Calculated properties

Within MACE-MPA-0 (machine-learned potential), GaCuCl4 (I-4) (+2% biaxial strain parallel to (001)) (remark: doubtful: it relaxed to a cell whose proportions differ from the given one's by over 8%) is found to have a volume per atom of 29.9 A^3/atom. When unstrained GaCuCl4 (P-42c) is measured, the volume is 24.90 Å³/atom (288 K, diffraction). Within HSE03, CsCl-type InRh (Pm-3m) (-1% biaxial strain parallel to (001)) is found to have a volume per atom of 16.5 A^3/atom. As measured, unstrained InRh (Pm-3m) has a volume of 16.32 Å³/atom (diffraction). Within r²SCAN, Co4P4SeS3 (R3) is found to have a volume per atom of 13.5 A^3/atom. Rh7Sn (Fm-3m) was studied in HSE, where its volume per atom equals 14.2 A^3/atom. Within r2SCAN+SOC, KRb3Sr4Bi2As2 (Imm2) is found to have a volume per atom of 43.7 A^3/atom. Within PET-OMat-S (machine-learned potential), Pd2AuIn (P4/mmm) is found to have a volume per atom of 17.1 A^3/atom. AlSnY2C (P4/mmm) was studied in r²SCAN, where its volume per atom equals 20.3 A^3/atom. Within GGA-PBEsol, CdMgSe2 (R3m) is found to have a volume per atom of 27.1 A^3/atom. Within MS0, ZnLu2Mg (Fm-3m) is found to have a volume per atom of 22.4 A^3/atom. Ga2S2Te (I41md) (uniaxial strain ε = -1.5% along [100]) was studied in r²SCAN, where its volume per atom equals 25.8 A^3/atom. Within WC, AuRb2H5 (I4mm) (+1.2% biaxial strain parallel to (001)) is found to have a volume per atom of 19.3 A^3/atom. Within HSE, InSb (uniaxial strain ε = -1% along [110]) (remark: doubtful: the k-mesh, or the interpolation on it, may be too coarse) is found to have a volume per atom of 34.8 A^3/atom. Measurements on unstrained InSb (F-43m) find a volume of 33.85 Å³/atom (diffraction). Within r²SCAN, GeSi4 (I-4m2) is found to have a volume per atom of 20.6 A^3/atom. Rb2NaAgTiSe4 (C222) was studied in r2SCAN+D3(BJ)-ATM, where its volume per atom equals 30.8 A^3/atom. Within LDA, Na2AuCuSe2 (C2/m) is found to have a volume per atom of 23.7 A^3/atom. CsTaOBr3Cl (P1) was studied in r²SCAN, where its volume per atom equals 29.7 A^3/atom.